Computed values

Q: What does OFR2 give for Ti2Co3NiAl6 (I4mm) (at 1.5 GPa)?
A: The mean atomic volume is 13 Å3/atom.

Task: estimate the DFT (r2SCAN) result for BaRhO6I (P312, no. 149) (strained +4.5% in shear between [11-20] and [0001]).
Answer: static dielectric constant ε0 10

Q: What does r2SCAN+rVV10 give for galena (PbS) (Fm-3m) (+3% uniaxial strain along [110], other dimensions held)?
A: The strain energy per atom is 7.112 meV atom⁻¹ and the uniaxial normal stress (compression negative) is 2.827 GPa.

Task: estimate the DFT (r2SCAN) result for Cu2IrAg (P4/mmm, no. 123).
Answer: mean atomic volume 13 Å3/atom

Task: estimate the DFT-PBEsol result for Cu3TaSe2Te2 (Cmm2).
Answer: mean atomic volume 24 Å3/atom

Task: estimate the BLYP result for SrLaPt2Zn2 (P-3m1, no. 164) (remark: doubtful).
Answer: D(E) averaged from about 0.2 eV below to about 0.2 eV above EF 0.632 states/eV per atom

Q: What does SevenNet-0 (machine-learned potential) give for YTiB4 (Immm, no. 71) (remark: without LO-TO splitting)?
A: The highest optical phonon frequency at Γ is 716 cm-1.

Task: estimate the DFT (r2SCAN) result for CuAgB2S2Se2 (C2, no. 5) ((010)-plane biaxial strain: +1.6%).
Answer: mean atomic volume 17 Å3/atom

Q: What does hybrid DFT (HSE06) give for SrPtCuZn (R3m, no. 160) (+2.4% [1-100] uniaxial strain, lateral dimensions fixed)?
A: The calculated electronic band gap is 0.0 eV.

Q: What does Stillinger-Weber (force field) give for Cd3Zn2Se2Te3 (R3m, no. 160)?
A: The lowest zone-center optical phonon frequency (negative if imaginary) is 34.59 cm-1.

Q: What does DFT-PBEsol give for InLaPt2Al2 (P-3m1, no. 164)?
A: The second-order elastic constant C33 is 121.2 GPa, the second-order elastic constant C44 is 38.99 GPa, the Poisson's ratio (Hill) is 0.337, the longitudinal wave speed cL in a polycrystal is 4.084 km/s, the transverse acoustic velocity vT in polycrystalline form is 2.026 km/s and the ΘD (elastic) is 250.7 K.

In the lab, Rb3BAs2 (C2/c) at ambient pressure shows a volume of 34.62 Å³/atom (diffraction).
Q: What does DFT (r2SCAN) give for Rb3BAs2 (C2/c, no. 15) (at a pressure of 1.5 GPa)?
A: The mean atomic volume is 32 Å3/atom.

Task: estimate the PBEsol+DMFT result for PdTe3Se2 (P2/m, no. 10).
Answer: largest paramagnetic-state d-shell local moment at long times 0.020 Bohr magnetons, largest instantaneous d-shell moment m_inst 0.860 Bohr magnetons and quasiparticle mass renormalization 1.011

Task: estimate the GAM result for Cs4RbAgO2Te (P4/mmm) (remark: doubtful).
Answer: hole eff. mass (directional harmonic avg.) 1.796 m_0

Task: estimate the SevenNet-0+D3(BJ) (machine-learned potential) result for Ba4BiTaO8 (Cmmm).
Answer: mean atomic volume 18 Å3/atom

Q: What does hybrid DFT (HSE06) give for BaSr3Sn2S8 (C2, no. 5)?
A: The highest phonon frequency at q = 0 for the cell used in the calculation is 365.3 cm-1 and the ΔE_mix vs. Ama2 Sr2SnS4 and Ama2 Ba2SnS4 is -0.439 meV atom⁻¹.

Q: What does DFT (r2SCAN) give for In3BSbPAs2 (Cm, no. 8) (remark: without LO-TO splitting)?
A: The highest optical phonon frequency at Γ is 604 cm-1.

Task: estimate the r2SCAN+D3(BJ) result for CaClI (C2/m, no. 12) (at a pressure of 2 GPa).
Answer: mean atomic volume 31 Å3/atom

Task: estimate the SevenNet-l3i5+D3(BJ) (machine-learned potential) result for In2SnSi3O11 (P1).
Answer: B0 54 GPa

Task: estimate the EV93 result for In2LuAlSe4S2 (P1, no. 1).
Answer: ⟨ε∞⟩ 8.416 and direction-averaged n(0) 2.901

Task: estimate the r2SCAN+SOC result for BaPd2Sn2 (C2/m, no. 12) (remark: doubtful: it includes the strain energy of another functional's geometry).
Answer: E_form -0.7 eV/atom

Q: What does DFT-PBEsol give for Ru3Ga (I4/mmm, no. 139)?
A: The B0 is 275 GPa.

Task: estimate the hybrid DFT (HSE06) result for B5Bi2As2Sb (R3m, no. 160) ((0001)-plane biaxial strain: +2%).
Answer: calculated minimum direct band gap 0.813 eV

Q: What does EAM (force field) give for TaPt (P4/nmm) (-3% biaxial strain in the (100) plane)?
A: The strain energy per atom is 10.25 meV atom⁻¹ and the mean in-plane stress σ∥ (positive = tensile) is -3.096 GPa.